Calculated properties

| Compound | Space group | System | Functional | Remark | Volume [Å^3/atom] | expt. |
|---|---|---|---|---|---|---|
| wurtzite cadmium oxide | - | - | DFT (PBEsol) | - | 16.0 | CdO (Fm-3m): volume = 12.95 Å³/atom (diffraction) |
| MnPdF₄ | Cmmm | - | MACE-MPA-0 (machine-learned potential) | - | 14.4 | - |
| Mn₂AlO₄ | Imma | +1.5% isotropic strain within the (001) plane | DFT (PBE) | - | 10.8 | - |
| wurtzite aluminum nitride | P6₃mc | -0.5% isotropic strain within the (0001) plane | DFT (PBE) | - | 10.6 | unstrained AlN (P63mc): volume = 10.43 Å³/atom (diffraction) |
| CsCl-type ZrOs | - | - | PW91 | - | 17.7 | volume = 17.37 Å³/atom (diffraction) |
| Pb3S2Te | I4/mmm | -1% uniaxial strain along [001] | DFT-LDA | - | 27.3 | - |
| CSiO₄ | I4₁md | uniaxial strain ∥ [110]: -2.4% | r2SCAN meta-GGA | - | 9.4 | - |
| sodium bromide | Pm-3m | - | DFT-LDA | - | 23.1 | NaBr (Fm-3m): volume = 26.65 Å³/atom (305 K, diffraction) |
| BaAlGe | P-6m2 | - | PET-MAD-S 1.6 (machine-learned potential) | - | 28.3 | - |
| ordered W₀.₂₅Mo₀.₇₅Se₂ | Pmm2 | uniaxial strain ∥ [100]: +1.5% | GFN1-xTB (tight binding) | doubtful: it relaxed to a cell whose proportions differ from the given one's by over 8% | 20.0 | - |
| ordered Hf₀.₅Zr₀.₅N | P-6m2 | - | PET-OMAD-S (machine-learned potential) | - | 11.5 | - |
| thortveitite-type magnesium pyroarsenate | - | -3% isotropic strain within the (010) plane | DFT (PBE) | - | 11.9 | unstrained Mg2As2O7 (C2/m): volume = 11.77 Å³/atom (diffraction) |
| ReTcO₆ | P4/mmm | - | optB88-vdW | - | 13.5 | - |
| ordered Sn₀.₂Si₀.₈ | R3m | - | DFT (PBE) | - | 23.6 | - |
| In4PbI6 | Pbam | - | DFT (PBE) | - | 41.3 | - |
| ordered AlP₀.₅Sb₀.₅ | P-4m2 | - | DFT (PBE) | - | 25.1 | - |
| CsCu₂Cl₃ | Cmcm | +1.5% isotropic strain within the (001) plane | r2SCAN meta-GGA | - | 26.7 | unstrained CsCu2Cl3 (Cmcm): volume = 26.35 Å³/atom (diffraction) |
| TaPbSe2 | P-6m2 | -2% uniaxial strain along [11-20] | PET-MAD-S 1.6 (machine-learned potential) | - | 24.5 | unstrained TaPbSe2 (P-6m2): volume = 23.96 Å³/atom (diffraction) |
| Pb₅Si₃ | P3m1 | at 2 gigapascals | DFT (PBEsol) | - | 27.1 | - |
| BaZnSeTe | R3m | - | DFT (PBEsol) | - | 29.1 | - |
| B₄N₃P | Pmm2 | uniaxial strain ∥ [010]: +2.4% | DFT (PBEsol) | - | 7.3 | - |
| chromium nitride | I4/mmm | - | DFT (PBEsol) | - | 8.4 | CrN (Fm-3m): volume = 8.92 Å³/atom (diffraction) |
| VW₂N₃ | R32 | - | DFT (PBE) | - | 9.8 | - |
| rock salt silver bromide | - | - | DFT-LDA | - | 21.6 | volume = 24.07 Å³/atom (diffraction) |